## LaNdB4C4 (P4/m)
DFT (PBEsol) results
average volume per atom: 11 A^3/atom

## MoSSe (P63mc)
PET-OMat-S+D3(BJ) (machine-learned potential) results
average volume per atom: 19 A^3/atom

## Sr2TiGeO6 (Fm-3m), at 5 GPa
DFT (PBEsol) results
average volume per atom: 11 A^3/atom

## Mn2ZrTiO6 (R3), -1.5% biaxial strain in the (0001) plane
DFT (LDA) results
average volume per atom: 11 A^3/atom

## PtNi3Al4 (Pm), uniaxially strained by +3% along [010]
DFT (PBEsol) results
average volume per atom: 13 A^3/atom

## Cd3ZnS2Se2 (Pm), uniaxially strained by -0.75% along [010]
Stillinger-Weber (force field) results
average volume per atom: 25 A^3/atom

## MgCo7O8 (P3m1), uniaxially strained by -0.75% along [0001]
DFT (PBE) results
remark: not the ground state
average volume per atom: 12 A^3/atom

## VW3Se6Te2 (Pm)
PBE+D3(BJ) results
average volume per atom: 21 A^3/atom

## stannic sulfide (P42/mnm)
PBE+D3(BJ) results
average volume per atom: 23 A^3/atom

## LuLiH2F2 (R3m), under 8 GPa
PET-OMat-S (machine-learned potential) results
average volume per atom: 10 A^3/atom

## B3 aluminium arsenide, biaxially strained by -1.6% in the (110) plane
CHGNet 0.3.0 (machine-learned potential) results
average volume per atom: 23 A^3/atom
experiment: unstrained AlAs (F-43m): volume 22.67 Å³/atom (diffraction)

## Mn2SSe (C2/m), uniaxially strained by +1.6% along [001]
DFT (PBEsol) results
average volume per atom: 17 A^3/atom

## TiTaNi4 (F-43m)
DFT (PBE) results
average volume per atom: 13 A^3/atom

## In3Al4As3Sb4 (R3m)
PET-OMAD-S (machine-learned potential) results
average volume per atom: 29 A^3/atom

## ScRh3Co3P4 (Pm), -2.4% uniaxial strain along [010]
DFT (PBEsol) results
average volume per atom: 12 A^3/atom

## HfSnSSe3 (P3m1), biaxially strained by +1.5% in the (0001) plane
PET-OMAD-S+D3(BJ) (machine-learned potential) results
average volume per atom: 23 A^3/atom